Computed values

| Crystal | Space group | System | Functional | Average volume per atom [Å³/atom] | observed |
|---|---|---|---|---|---|
| Mg3BN3 (magnesium boron nitride) | P4/mmm | - | LDA | 10.5 | Mg3BN3 (P63/mmc): volume = 12.46 Å³/atom (diffraction) |
| MgYIr2Ga2 | P-3m1 | -2% biaxial strain in the (0001) plane | MACE-MPA-0 (machine-learned potential) | 17.6 | - |